{"formula": "Hf₄Nb₄InGa", "sg": "Cmmm, no. 65", "xc": "PET-OMat-S (machine-learned potential)", "remark": "without LO-TO splitting", "top optical phonon [cm-1]": 218}
{"formula": "chalcopyrite AgInS2", "sg": "I-42d", "case": "+1.5% shear strain between [100] and [001]", "xc": "DFT (PBEsol)", "remark": "without LO-TO splitting", "top optical phonon [cm-1]": 313}
{"formula": "ZnGa₂SiAs₄", "sg": "I4̄2m, no. 121", "case": "-2% biaxial strain in the (100) plane", "xc": "DFT (PBEsol)", "remark": "without LO-TO splitting", "top optical phonon [cm-1]": 391}
{"formula": "ZrVSn", "sg": "P4/nmm", "xc": "DFT (r2SCAN)", "remark": "without LO-TO splitting", "top optical phonon [cm-1]": 294}
{"formula": "Ca₂HfS₄", "sg": "I4/mmm, no. 139", "xc": "DFT (PBEsol)", "remark": "without LO-TO splitting", "top optical phonon [cm-1]": 418}
{"formula": "K₂Al₂P₂S", "sg": "C2/m, no. 12", "xc": "DFT (PBEsol)", "remark": "without LO-TO splitting", "top optical phonon [cm-1]": 442}
{"formula": "VBiO₅", "sg": "C2/c, no. 15", "xc": "DFT (PBEsol)", "remark": "without LO-TO splitting", "top optical phonon [cm-1]": 881}
{"formula": "CS₂", "sg": "Cmce, no. 64", "case": "at 3 GPa", "xc": "rev-vdW-DF2", "remark": "without LO-TO splitting", "top optical phonon [cm-1]": 1519, "experiment": "CS2 (Cmce) at ambient pressure: highest zone-centre phonon = 1530 cm⁻¹ (ATR infrared)"}
{"formula": "BaWS4", "sg": "I41/amd", "xc": "vdW-DF3-opt1", "remark": "without LO-TO splitting", "top optical phonon [cm-1]": 489}
{"formula": "K3RbCdAs2", "sg": "R3m", "xc": "DFT (r2SCAN)", "remark": "without LO-TO splitting", "top optical phonon [cm-1]": 256}
{"formula": "Tl₂TeCl₂Br₄", "sg": "I4/m, no. 87", "xc": "PET-OMat-S (machine-learned potential)", "remark": "without LO-TO splitting", "top optical phonon [cm-1]": 246}
{"formula": "CrMoNi₈", "sg": "P4/m, no. 83", "xc": "PET-OMat-S (machine-learned potential)", "remark": "without LO-TO splitting", "top optical phonon [cm-1]": 275}
{"formula": "Nb5Hf", "sg": "C2/m", "xc": "DFT (PBEsol)", "remark": "without LO-TO splitting", "top optical phonon [cm-1]": 198}
{"formula": "Ca2STe", "sg": "P4/mmm", "xc": "DFT (PBEsol)", "remark": "without LO-TO splitting", "top optical phonon [cm-1]": 240}
{"formula": "CaAs₂S₃O", "sg": "Cm, no. 8", "xc": "SevenNet-l3i5 (machine-learned potential)", "remark": "without LO-TO splitting", "top optical phonon [cm-1]": 641}
{"formula": "IrPdCuGa", "sg": "F-43m", "case": "at 10 GPa", "xc": "DFT (r2SCAN)", "remark": "without LO-TO splitting", "top optical phonon [cm-1]": 233}